Calculated properties

MgCdTe2 (R3m) / PBE (remark: without LO-TO splitting) / maximum zone-center phonon frequency (no LO-TO splitting) 240 cm-1
NbP (niobium phosphide) (P-6m2), under biaxial strain of -2.25% in the (10-10) plane, other dimensions fixed / PET-OMAD-S (machine-learned potential) (remark: without LO-TO splitting) / maximum zone-center phonon frequency (no LO-TO splitting) 404 cm-1; vs observed: unstrained NbP (I41md): highest zone-centre phonon = 391 cm⁻¹ (single crystal, Raman at room temperature)
HfV<sub>3</sub>N<sub>4</sub> (P4/mmm) / GFN1-xTB (tight binding) (remark: without LO-TO splitting) / maximum zone-center phonon frequency (no LO-TO splitting) 555 cm-1
Cd<sub>3</sub>ZnS<sub>4</sub> (P-43m), under biaxial strain of +1% in the (001) plane, other dimensions fixed / PBEsol (remark: without LO-TO splitting) / maximum zone-center phonon frequency (no LO-TO splitting) 289 cm-1
In<sub>4</sub>P<sub>2</sub>AsSb (P-42m) / SevenNet-0 (machine-learned potential) (remark: without LO-TO splitting) / maximum zone-center phonon frequency (no LO-TO splitting) 271 cm-1
NiAuSn<sub>8</sub> (C222) / PBEsol (remark: without LO-TO splitting) / maximum zone-center phonon frequency (no LO-TO splitting) 174 cm-1
B<sub>2</sub>AlSb<sub>3</sub> (P3m1) / PBE (remark: without LO-TO splitting) / maximum zone-center phonon frequency (no LO-TO splitting) 568 cm-1
NbAs (niobium arsenide) (I4<sub>1</sub>md), under biaxial strain of +2% in the (001) plane, other dimensions fixed / PET-OMAD-S (machine-learned potential) (remark: without LO-TO splitting) / maximum zone-center phonon frequency (no LO-TO splitting) 249 cm-1; vs observed: NbAs (I41md): highest zone-centre phonon = 268 cm⁻¹ (at room temperature, by Raman spectroscopy, on a single crystal)
SiGe (P-3m1), under biaxial strain of +2.4% in the (0001) plane, other dimensions fixed / Tersoff (force field) (remark: without LO-TO splitting) / maximum zone-center phonon frequency (no LO-TO splitting) 494 cm-1; vs observed: Si0.5Ge0.5 (diamond-type random alloy, Fd-3m): highest zone-centre phonon = 490 cm⁻¹ (film, 300 K, Raman scattering)
KNaZn<sub>2</sub>F<sub>6</sub> (Fm-3m), P = 3 GPa / PBE (remark: without LO-TO splitting) / maximum zone-center phonon frequency (no LO-TO splitting) 553 cm-1
beta-molybdenum disilicide (P6<sub>2</sub>22), ε<sub>biax</sub> = +3.6% in the (0001) plane / PET-OMAD-S (machine-learned potential) (remark: without LO-TO splitting) / maximum zone-center phonon frequency (no LO-TO splitting) 411 cm-1; vs observed: unstrained MoSi2 (I4/mmm): highest zone-centre phonon = 440 cm⁻¹ (Raman scattering)
Mg3ZnO4 (P21/m) / PBE (remark: without LO-TO splitting) / maximum zone-center phonon frequency (no LO-TO splitting) 622 cm-1
MgCdZn<sub>2</sub>O<sub>4</sub> (Amm2), ε<sub>biax</sub> = -1.2% in the (001) plane / PBE (remark: without LO-TO splitting) / maximum zone-center phonon frequency (no LO-TO splitting) 563 cm-1
Ba<sub>4</sub>SnZr<sub>5</sub>O<sub>15</sub> (Cmmm) / PBE (remark: without LO-TO splitting) / maximum zone-center phonon frequency (no LO-TO splitting) 751 cm-1
RuTiV<sub>2</sub>O<sub>8</sub> (Imm2) / MACE-MPA-0 (machine-learned potential) (remark: without LO-TO splitting) / maximum zone-center phonon frequency (no LO-TO splitting) 681 cm-1
Ba<sub>3</sub>HfTi<sub>2</sub>O<sub>9</sub> (Cmm2) / MACE-MPA-0 (machine-learned potential) (remark: without LO-TO splitting) / maximum zone-center phonon frequency (no LO-TO splitting) 745 cm-1